{"compound": "ordered Ge0.5Si0.5O2", "space_group": "Cmmm, orthorhombic", "method": "AM05", "theoretical bandgap energy [eV]": 2.5}
{"compound": "NiBr2", "space_group": "P-3m1, trigonal", "method": "rev-vdW-DF2", "atomic volume [A^3/atom]": 23, "experiment": "NiBr2 (R-3m): volume = 24.21 Å³/atom (diffraction)"}
{"compound": "Nb2CN", "space_group": "P4/nmm, tetragonal", "system": "+1.5% axial strain in the [001] direction", "method": "PBE", "mean lateral strain ε_lat [%]": -0.213}
{"compound": "ordered Hf0.2Ti0.8N", "space_group": "I4/m, tetragonal", "method": "PBEsol", "DOS near E_F (about ±0.2 eV) [states/eV per atom]": 0.424}
{"compound": "cubic perovskite SrFeO3", "space_group": "Pm-3m", "system": "no spin", "method": "PBEsol", "remark": "doubtful", "DOS near E_F (about ±0.4 eV) [states/eV per atom]": 1.200}
{"compound": "ordered Cd0.5Hg0.5Te", "space_group": "P-4m2, tetragonal", "method": "PBE", "bulk modulus B [GPa]": 34}
{"compound": "Ti2NbVO8", "space_group": "Pmmm, orthorhombic", "method": "PBEsol", "DOS near E_F (about ±0.4 eV) [states/eV per atom]": 0.416, "spin polarization near the Fermi level [%]": 60.45, "maximum local spin moment [μ_B]": 1.006}
{"compound": "Mg4ZnSb", "space_group": "R-3m, rhombohedral", "method": "PBEsol", "ΔH_f [eV per atom]": -0.1}
{"compound": "CuCd5O6", "space_group": "P31m, trigonal", "method": "MACE-MPA-0 (machine-learned potential)", "isotropic shear modulus μ (Hill approximation) [GPa]": 15.96, "Young's modulus (Voigt–Reuss–Hill average) [GPa]": 45.34, "second-order elastic constant C11 [GPa]": 121.3, "second-order elastic constant C12 [GPa]": 90.74, "second-order elastic constant C13 [GPa]": 80.39, "second-order elastic constant C33 [GPa]": 109.7}
{"compound": "SnSbF", "space_group": "P-6m2, hexagonal", "method": "PBE+D3(BJ)", "DOS near E_F (about ±0.2 eV) [states/eV per atom]": 0.447}
{"compound": "NaZnHF2", "space_group": "Pmmm", "system": "at 5 GPa", "method": "PBE", "atomic volume [A^3/atom]": 11}
{"compound": "InScO3", "space_group": "P63/mmc, hexagonal", "system": "+1% isotropic strain within the (0001) plane", "method": "MACE-MPA-0 (machine-learned potential)", "total energy per atom referenced to zero strain [meV per atom]": 2.474, "mean biaxial stress (tension positive) [GPa]": 2.951}
{"compound": "ordered AlP0.75As0.25", "space_group": "I-42m, tetragonal", "method": "MACE-MPA-0 (machine-learned potential)", "atomic volume [A^3/atom]": 21}
{"compound": "MgZn2O3", "space_group": "Cmc21, orthorhombic", "system": "Cmc21 ordering, 44% unlike pairs", "method": "PBE", "energy measured from that of the Cmc21 ordering with an unlike-pair fraction of 33% [meV per atom]": -1.437}
{"compound": "VCl2", "space_group": "C2/m, monoclinic", "system": "+2.25% biaxial (001) strain at constant perpendicular cell length", "method": "PBE+D3(BJ)", "net magnetic moment μ [Bohr magnetons per atom]": 0.0}
{"compound": "ordered MoSe0.5Te1.5", "space_group": "P3m1, trigonal", "system": "+1.5% axial strain in the [11-20] direction", "method": "GW (G0W0@LDA)", "remark": "doubtful", "theoretical bandgap energy [eV]": 0.8}